PBE gives Cu3S2Tl in P-3m1 (spin polarisation off) a formation energy of -0.2 eV/atom. In the lab, Cu3S2Tl (C2/m) shows a formation enthalpy of -159 kJ/mol (298 K, EMF).
r²SCAN predicts that KNaEuNbO5 in P4/nmm has a volume of 15 Å³/atom.
an independent-particle absorption spectrum (r²SCAN+rVV10, shifted to HSE06's gap) gives CsSbSe2 in P2_1/c (gap: HSE06, wavelength: 589, thickness: 500) a theoretical height of the onset of absorption above the band gap of 0.30 eV, a spread of the onset of absorption between polarisations of 0.22 eV, an absorption coefficient at 589 nm of 0.00 per μm, a limiting solar efficiency of a film 500 nm thick of 15.2 %, a refractive index at 589 nm of 3.06 and a birefringence at 589 nm of 0.824.
an optimally tuned hybrid with spin-orbit coupling predicts that I3Lu in R-3 has a theoretical band gap of 4.8 eV. In experiments on I3Lu (R-3), the band gap is 4.2 eV.
r²SCAN gives BiInK2 in C2/c a density of 4.16 g/cm³, a cohesive energy of 1.97 eV/atom and a states at Fermi level of 0.015 per eV per atom.
HSE06 gives KScV3O5 in Pm a theoretical band gap of 2.3 eV.
r²SCAN predicts that B2Co2ReW in Pmn2_1 has a magnetic moment of 0.0 μB/atom.
PBE gives Cr2Na2O6Si in C2 a formation energy of -2.1 eV/atom.
r²SCAN+U gives Ca4Mn3SnO12 in P21/c a volume of 11 Å³/atom.
r²SCANh predicts that Cd2LuO6Ta in R-3 has a theoretical least direct gap of 3.97 eV, a density of 8.78 g/cm³ and an energy above competing phases of 32 meV/atom.
r²SCAN+rVV10 predicts that I4La4O4Te3 in P2 has a static dielectric constant of 10.
r²SCAN gives Cu3NaO4 in P4/mmm a largest atomic moment of 0.53 μB, a magnetisation of 0.00 T and a lead of parallel spins over the best other order of -95 meV per magnetic atom.